First-principles data

With r²SCAN, we obtain for Zr12V11BiC4 [R3m] a unit-cell parameter a of 8.699 Å and a c-axis lattice parameter of 21.33 Å.

With r²SCAN, we obtain for monoclinic Mg$_6$InGa$_5$ [C2/m] a unit-cell parameter a of 9.248 Å, a lattice constant b of 12.88 Å, a c-axis lattice parameter of 4.323 Å, a mass density of 4.403 g/cm3, a mean distance to the closest neighbouring atom of 2.908 Å and a lattice parameter β (conventional cell) of 116.8 degrees.

In experiments on Li2SrTa2O7 (I4/mmm), a = 3.95, c = 18.2 Å (diffraction). With r²SCAN, we obtain for Li2SrTa2O7 [I4/mmm] a unit-cell parameter a of 3.948 Å and a c-axis lattice parameter of 18.17 Å.

With r²SCAN, we obtain for a Sr atom occupying a Ba lattice site ($\mathrm{Sr_{Ba}}$) in tetragonal BaCu$_2$O$_2$ [I4$_1$/amd] (1-in-6 replacement) a unit-cell parameter a of 5.688 Å, a c-axis lattice parameter of 9.982 Å, an average distance from the impurity site to the 6 nearest atoms of 2.633 Å and a change in average atomic volume of -1.934 %.

Calculations on P substituting for N in Fe2CoCuN [P4/mmm] (1 in 8) with GGA-PBEsol yield a unit-cell parameter a of 3.735 Å, a c-axis lattice parameter of 3.697 Å, an average distance from the impurity site to the 6 nearest atoms of 2.151 Å and a change in average atomic volume of 2.955 %.

With r²SCAN, we obtain for Nb substituting for Zr in Y4ZrSi3 [P-31m] (1 in 4) a unit-cell parameter a of 8.323 Å, a c-axis lattice parameter of 6.185 Å, an average distance from the impurity site to the 8 nearest atoms of 2.869 Å and a change in average atomic volume of -1.128 %.

Calculations on Pb substituting for Sn in BaAu2SnS4 [C2221] (1 in 4) with HSE yield a unit-cell parameter a of 6.686 Å, a lattice constant b of 11.29 Å, a c-axis lattice parameter of 11.26 Å, an average distance from the impurity site to the 4 nearest atoms of 2.529 Å and a change in average atomic volume of 0.360 %.

With r²SCAN, we obtain for Na substituting for Bi in Bi2Si3O9 [P63/m] (1 in 4) a unit-cell parameter a of 6.701 Å, a c-axis lattice parameter of 9.860 Å, an average distance from the impurity site to the 3 nearest atoms of 2.548 Å and a change in average atomic volume of -0.593 %.

Calculations on Cd substituting for Si in B20 CoSi [P213] (1 in 16) with r²SCAN yield a unit-cell parameter a of 4.429 Å, an average distance from the impurity site to the 13 nearest atoms of 2.630 Å and a change in average atomic volume of 3.205 %.

With r²SCAN, we obtain for Zn substituting for Cu in Mg4La2PtCu [Amm2] (1 in 4) a unit-cell parameter a of 8.177 Å, a lattice constant b of 4.458 Å, a c-axis lattice parameter of 10.35 Å, an average distance from the impurity site to the 9 nearest atoms of 2.945 Å and a change in average atomic volume of 0.606 %.

Calculations on a Br atom occupying a S lattice site ($\mathrm{Br_{S}}$) in 1T-titanium(IV) sulfide [P-3m1] (dopant: Br, 25%) with r²SCAN+D3(BJ) yield a unit-cell parameter a of 3.431 Å, a c-axis lattice parameter of 5.892 Å, an average distance from the impurity site to the 3 nearest atoms of 2.630 Å and a change in average atomic volume of 5.085 %.

Calculations on a Si atom occupying a Zn lattice site ($\mathrm{Si_{Zn}}$) in tetragonal spinel ZnV$_2$O$_4$ (1-in-4 replacement) with r²SCAN (remark: not the ground state; doubtful) yield a unit-cell parameter a of 5.888 Å, a c-axis lattice parameter of 8.369 Å, an average distance from the impurity site to the 4 nearest atoms of 1.657 Å and a change in average atomic volume of -1.266 %.